When BaMnO<sub>3</sub> (P6<sub>3</sub>mc) (nonmagnetic calculation) is calculated with DFT-PBEsol, the energy relative to the FM-initialized state is 474.4 meV per Mn atom.
When C<sub>2</sub>HfMoN<sub>2</sub>Zr<sub>2</sub> (Cm) ((001) plane strained biaxially by +2.25%, remaining dimensions unchanged) is calculated with DFT-r2SCAN, the DOS within ~0.2 eV of E<sub>F</sub> is 0.457 states/eV per atom, the strain energy per atom is 19.99 meV/atom and the average of the two in-plane principal stresses (tension taken as positive) is 10.84 GPa.
When As<sub>2</sub>Ni<sub>2</sub>Sr (I4/mmm) is calculated with RPBE, the DOS within ~0.2 eV of E<sub>F</sub> is 0.704 states/eV per atom.
When Ba2ZrTiO6 (Pmm2) (-1.5% biaxial strain in the (001) plane) is calculated with DFT-PBE, the electron effective mass m* is 0.73 m₀.
When AsCaCdI (Pmm2) (pressure: 1 GPa) is calculated with GLLB-SC, the electron effective mass m* is 0.23 m₀.
When Cu<sub>5</sub>In<sub>3</sub>O<sub>4</sub> (Cm) (pressure: 4.5 GPa) is calculated with MACE-MPA-0 (machine-learned potential), the atomic volume is 15.4 Å^3/atom.
When SrTiO3 (P4mm) is calculated with DFT-PBE, the calculated lowest direct band-gap energy E<sub>dir</sub> is 2.382 eV. Experiment gives SrTiO3 (cubic perovskite, Pm-3m) a smallest direct gap of 3.75 eV (Γ-Γ).
When ordered Zr<sub>0.5</sub>Ti<sub>0.5</sub>PdSi<sub>2</sub> (Pm) (under biaxial strain of +2% in the (100) plane) is calculated with DFT-r2SCAN, the a-axis lattice constant is 4.875 Å, the lattice parameter b is 3.608 Å, the c is 7.291 Å, the ρ<sub>calc</sub> is 6.017 g/cm³, the mean distance to the closest neighbouring atom is 2.455 Å and the shortest Ti–neighbor distance in the first coordination shell is 2.567 Å.
We ran PBEsol0 on SiC2 (P-3m1) and found that its calculated electronic band gap is 1.54 eV.
We ran MACE-MPA-0 (machine-learned potential) on AlN<sub>6</sub>Sc<sub>4</sub>Y (P4mm) (under biaxial strain of +2% in the (001) plane) and found that its strain energy per atom is 9.487 meV/atom and its average of the two in-plane principal stresses (tension taken as positive) is 6.296 GPa.
We ran MACE-MPA-0 (machine-learned potential) on CO<sub>8</sub>Si<sub>2</sub>Sn (C2) ((001) plane strained biaxially by -2.25%, remaining dimensions unchanged) and found that its strain energy per atom is 2.788 meV/atom and its average of the two in-plane principal stresses (tension taken as positive) is -1.691 GPa.
When S<sub>4</sub>SnV (P-3m1) is calculated with DFT-r2SCAN, the highest spin magnetic moment among all atomic sites is 1.281 μ_B.
When Rb2PbCl6 (Fm-3m) is calculated with DFT-r2SCAN, the ρ<sub>calc</sub> is 3.620 g/cm³, the mean distance to the closest neighbouring atom is 2.782 Å, the a-axis lattice constant is 10.27 Å and the mean distance d<sub>avg</sub> of the 6 nearest atoms from the Pb site is 2.539 Å. As measured, Rb2PbCl6 (Fm-3m) has a = 10.22 Å (K2PtCl6 type (J1_1)).
When AgCo<sub>2</sub>Ir (P4/mmm) is calculated with MS2, the formation enthalpy is 0.21 eV/atom.
We ran DFT-PBEsol on O<sub>6</sub>Pb<sub>2</sub>ScTa (Amm2) (under biaxial strain of +2.4% in the (010) plane) (remark: without LO-TO splitting) and found that its highest Γ-point phonon frequency is 690 cm^-1. Measurements on unstrained O6Pb2ScTa (Fm-3m) find a highest zone-centre phonon of 823 cm⁻¹ (single crystal, Raman scattering).
When Br<sub>2</sub>P<sub>2</sub>Y<sub>2</sub>Zn (R3m) (with the lattice vectors of Y<sub>2</sub>CdP<sub>2</sub>Br<sub>2</sub>) is calculated with DFT (LDA) (remark: doubtful: the gap is so narrow that the bands may be crossed or inverted), the calculated electronic band gap is 0.07 eV.